formula & symmetry & case & functional & remark & result & observed \\
\hline
yttrium lutetium fluoride (YLu$_2$F$_9$) & #164 & - & PBEsol & - & static permittivity 10 & - \\
scandium indium gallium oxide (ScIn$_2$GaO$_6$) & #146 & uniaxial strain ∥ [11$\bar{2}$0]: -2.4%, transverse dimensions constant & HSE06 & - & calculated band gap 4.4 eV & - \\
MoSSe & #164 & +1.5% uniaxial deformation along [0001] & PBE0 & - & calculated band gap 1.9 eV & MoSSe (P3m1): band gap 1.96 eV (film, 1 layer, 13 K, scanning tunnelling spectroscopy) \\
GeSiO$_4$ & #65 & -1.2% uniaxial deformation along [100] & PBEsol & - & static permittivity 12 & - \\
Nb & - & - & r2SCAN+SOC & - & volume 18 Å³ per atom & volume 17.98 Å³/atom (diffraction) \\
SrPbTi2O6 & I-42m & - & SCAN & - & calculated smallest direct gap 2.424 eV & - \\
tantalum oxide (Ta$_2$O$_5$) & #65 & - & PBE & without LO-TO splitting & top optical phonon 827 cm⁻¹ & - \\
Al$_2$SbAs & #115 & - & LDA & - & mean electron mass 0.14 electron masses & - \\
niobium tungsten iridium oxide (NbW$_2$IrO$_8$) & #65 & - & PET-OMAD-S (machine-learned potential) & - & volume 11 Å³ per atom & - \\
Ir$_2$Pd intermetallic & #139 & (001) plane strained biaxially by -1.6% & PBEsol & doubtful & energy relative to the unstrained cell 11.57 meV/atom & - \\
hafnium tin oxide (HfSnO$_4$) & #30 & - & r2SCAN & - & volume 12 Å³ per atom & - \\
Fe$_3$Mn$_6$GeSi$_2$ & #164 & (0001) plane strained biaxially by -0.75% & PBEsol & - & density of states within about 0.4 eV of the Fermi level 0.979 states/eV per atom; spin polarisation near the Fermi level 11.00 %; largest spin moment on one atom 2.029 μB; energy relative to the unstrained cell 2.177 meV/atom; mean in-plane stress, positive in tension -4.312 GPa & - \\